First-principles data

LaO3Sc in R3c, rhombohedral / MN15 / computed bandgap energy: 7.61 eV; vs expt.: LaO3Sc (Pnma): band gap 6.0 eV (onset of optical conductivity)
Mg3Rh2RuSn3 in P-62m, hexagonal / PBEsol / computed bandgap energy: 0.00 eV
As3BiSe6 in P2_1/m, monoclinic, (010) surface plane, 3.8 Å thick layer / LDA / computed bandgap energy: 1.29 eV
InTe in R-3m, rhombohedral, atomically thin sheet, thickness 1 layer / LDA / computed bandgap energy: 1.25 eV; vs expt.: InTe (P63/mmc): band gap 1.8 eV (film, 2 layers, scanning tunnelling spectroscopy)
In6S2Se3Te in Cm, monoclinic, atomically thin sheet, thickness 1 layer / HSE06+D3(BJ) / computed bandgap energy: 2.27 eV
AlNiSc2, film with its surfaces parallel to the (110) planes, t ≈ 9 Å, outermost Al atoms replaced with In / HSE06 / computed bandgap energy: 0.00 eV
BIr in P-6m2, hexagonal, (11-20) surface plane, 10.6 Å thick layer / HSE06 / computed bandgap energy: 0.00 eV
NiPdSi4Ta2 in Pm, monoclinic / r²SCAN / computed bandgap energy: 0.00 eV
ordered SnS0.2Se0.8 in C2/m, monoclinic, (100) surface plane, 12.1 Å thick layer / HSE06 / computed bandgap energy: 1.17 eV
MnGaSn, (001) film, about 12 Å thick / PBEsol / computed bandgap energy: 0.00 eV
Mg2S4SeZn3 in I-4m2, tetragonal / PBEsol / computed bandgap energy: 2.30 eV
Ca2CdO3 in Immm, orthorhombic, (001) surface plane, 15.0 Å thick layer / HSE06 / computed bandgap energy: 2.59 eV
LiYF4 in I41/a / HISS / computed bandgap energy: 11.47 eV; vs expt.: band gap 10.48 eV
CoFe3Ni3 in R3m, rhombohedral / PBEsol / computed bandgap energy: 0.00 eV
Nb3S8V in Imm2, orthorhombic / HSE06+D3(BJ) / computed bandgap energy: 0.00 eV
BaCuSe2, film with its surfaces parallel to the (001) planes, roughly 9 angstroms thick, using the ordered phase's crystallographic axes, outermost selenium atoms replaced by sulfur / LDA / computed bandgap energy: 0.00 eV
NbTe8V3 in R-3m, rhombohedral, atomically thin sheet, thickness 1 layer / rVV10 / computed bandgap energy: 0.00 eV
Ge3NiPt2Ti3 in P3m1, trigonal / PBEsol / computed bandgap energy: 0.83 eV
Mg2Pd3Pt in Cmmm, orthorhombic / optPBE-vdW / computed bandgap energy: 0.00 eV
Mo2S2SeTe in Imm2, orthorhombic / HSE06 / computed bandgap energy: 0.00 eV
NiRu2 in Cmcm, orthorhombic, (001) surface plane, 10.5 Å thick layer / HSE06 / computed bandgap energy: 0.00 eV
Cd2SeTe2Zn in Cmc2_1, orthorhombic, (010) surface plane, 7.6 Å thick layer / sX-LDA / computed bandgap energy: 2.00 eV
Zr2TaSnSe8 in Pm / HISS / computed bandgap energy: 0.00 eV
AlBN2 in Pc, monoclinic, (010) surface plane, 11.3 Å thick layer / HSE06 / computed bandgap energy: 4.07 eV